Calculated properties

GaCrSe3 (space group Pnma) by r2SCAN+rVV10 -> volume 23.6 Å³ per atom [experiment: volume 23.41 Å³/atom (diffraction)]